Simulation summary

According to SevenNet-l3i5 (machine-learned potential), TaSbO5 (Pm) (-4.5% biaxial strain in the (001) plane) has a volume of 13.1 Å³ per atom.

According to BLYP, Ta3TiC4 (Cmmm, No. 65) has an energy of formation of -0.78 eV per atom.

According to PBE, elemental manganese (Mn) (Im-3m, No. 229) has a volume of 11.0 Å³ per atom. As measured, Mn (I-43m) has a volume of 12.20 Å³/atom (diffraction).

At the GFN1-xTB (tight binding) level, wurtzite BP (P63mc) (-0.5% biaxial strain in the (0001) plane) (remark: without LO-TO splitting) shows a top optical phonon of 798 cm⁻¹. As measured, unstrained BP (zinc blende, F-43m) has a highest zone-centre phonon of 794 cm⁻¹ (300 K, Raman scattering).

According to MACE-MPA-0 (machine-learned potential), LaFePtGa2 (I-4m2, No. 119) (remark: without LO-TO splitting) has a top optical phonon of 192 cm⁻¹.

According to SevenNet-0+D3(BJ) (machine-learned potential), BaSnP2O8 (C2/m) (+0.8% uniaxial strain along [001]) has an energy relative to the unstrained cell of 0.283 meV/atom and a uniaxial stress, positive in tension of 0.786 GPa.

At the PW91 level, a free-standing 2D crystal of SnGeSSe (remark: doubtful: the k-points may have missed a band edge, or a crossing of bands) shows an electron affinity of 3.73 eV.

According to TPSS, Sr3Hf2SnO9 (P4/mmm) has an energy of formation of -3.05 eV per atom.

According to MACE-MPA-0 (machine-learned potential), ordered Zr0.5Ti0.5O2 (I-4m2, No. 119) has a volume of 13.4 Å³ per atom.

At the GFN1-xTB (tight binding) level, ordered Sn0.5Ge0.5 (Pmma, No. 51) shows a volume of 28.3 Å³ per atom.

According to r2SCAN, rock-salt calcium monosulfide (under 0.5 GPa) has a volume of 23.0 Å³ per atom. In the lab, CaS (Fm-3m) at ambient pressure shows a volume of 23.03 Å³/atom (diffraction).

At the MACE-MPA-0 (machine-learned potential) level, MnFe2Ni5 (C222, No. 21) (+3% equibiaxial strain in (001)) shows an energy relative to the unstrained cell of 21.42 meV/atom and a mean in-plane stress, positive in tension of 9.505 GPa.

According to PET-OMat-S (machine-learned potential), gold (Au) (Fm-3m, No. 225) has a bulk modulus of 131 GPa. Experiment gives Au (Fm-3m) a bulk modulus of 173.2 GPa (fcc, 293 K).

At the PET-OMAD-S+D3(BJ) (machine-learned potential) level, In3NAs2 (Imm2, No. 44) shows a volume of 22.6 Å³ per atom.

At the PBE level, HfSi2O6 (C222, No. 21) (constrained to the TiSi2O6 lattice) shows a theoretical band gap of 5.08 eV.

According to MACE-MPA-0 (machine-learned potential), Lu2LaAlO6 (I4/m) has a lowest optical phonon at the zone centre (negative if imaginary) of -266.8 cm⁻¹.

According to PBE, Y2Pt2SiTe (R3m, No. 160) (remark: doubtful) has a density of states within about 0.2 eV of the Fermi level of 0.032 states/eV per atom.

At the r2SCAN level, Ag6AsPS6 (R3, No. 146) ([0001] axis strained uniaxially by +2.4%) shows a volume of 21.6 Å³ per atom.

At the r²SCAN+rVV10 level, lead monoselenide (PbSe) (Cmcm, No. 63) shows a lattice constant a of 4.274 Å, a lattice constant b of 11.99 Å, a lattice constant c of 4.433 Å, a density of 8.364 g/cm³, a mean distance to the nearest neighbour of 2.810 Å and a shortest distance from Pb to another atom of 2.810 Å. In the lab, PbSe (rock salt, Fm-3m) shows a density of 8.26 g/cm³.

At the SevenNet-0 (machine-learned potential) level, Sc2SnO5 (Cmcm, No. 63) shows an energy of formation of -2.87 eV per atom.

According to PBE, Cr6Ni16Si7 (Fm-3m) has a volume of 11.5 Å³ per atom.

According to PBEsol, Fe2CoPtNi4 (Pmmm, No. 47) has a density of states within about 0.2 eV of the Fermi level of 0.646 states/eV per atom, a spin polarisation near the Fermi level of -46.62 % and a largest spin moment on one atom of 2.831 μB.

At the PET-OMAD-S (machine-learned potential) level, Pb4SnSe5 (I4/mmm) shows a lowest optical phonon at the zone centre (negative if imaginary) of -34.17 cm⁻¹.

According to PBEsol, AgCu4NiSn2 (Amm2, No. 38) (-0.5% equibiaxial strain in (100)) has a lattice constant a of 4.376 Å, a lattice constant b of 5.489 Å, a lattice constant c of 9.501 Å, a density of 9.579 g/cm³, a mean distance to the nearest neighbour of 2.629 Å and a shortest distance from Ni to its first shell of neighbours of 2.644 Å.

According to r2SCAN, NaAsNF (R3m, No. 160) has a mean electron mass of 0.59 electron masses.

According to GFN1-xTB (tight binding), beta-trisilicon tetranitride (P6_3/m, No. 176) (+4.5% shear, axes [1-100] and [11-20]) has a mean electron mass of 1.31 electron masses. Measurements on Si3N4 (amorphous) find an electron mass of 0.5 m_e (film, approximate value).

According to PBE+D3(BJ), ZrTe5 (Cmcm) (+1% uniaxial strain along [100]) has a lattice constant a of 4.012 Å, a lattice constant b of 14.29 Å, a lattice constant c of 13.52 Å, a density of 6.246 g/cm³, a mean distance to the nearest neighbour of 2.900 Å and a shortest distance from Te to its first shell of neighbours of 2.794 Å. Measurements on ZrTe5 (Cmcm) find a = 3.96, b = 14.5, c = 13.78 Å (powder X-ray diffraction, on the paper's own axes). Measurements on unstrained ZrTe5 (Cmcm) find a density of 6.079 g/cm³ (298 K, pycnometry).

At the PBE level, Hf2ZrNbO8 (P-4m2, No. 115) ([110] axis strained uniaxially by -0.75%) (remark: doubtful: the average over energy may be far from the value at the Fermi level itself, and can even change the other way) shows a density of states within about 0.4 eV of the Fermi level of 0.263 states/eV per atom.

At the r2SCAN level, MgCd2Zn3O6 (Cm, No. 8) (+2.4% equibiaxial strain in (100)) shows a hole mass (harmonic mean over directions) of 0.708 m_e, an energy relative to the unstrained cell of 6.501 meV/atom and a mean in-plane stress, positive in tension of 3.379 GPa.

At the r2SCAN level, ordered Sn0.25Ge0.625Si0.125 (R3m, No. 160) shows a density of states within about 0.2 eV of the Fermi level of 0.028 states/eV per atom.

At the PBEsol level, Pt3Fe5 (P4mm) (at 12 GPa) shows a density of 14.82 g/cm³, a mean distance to the nearest neighbour of 2.474 Å and a mean distance from the Pt site to its 12 nearest neighbours of 2.672 Å.

At the HSE06@PBE level, In3AlO6 (R3) (+1.6% biaxial strain in the (0001) plane) shows a theoretical smallest direct gap of 2.981 eV.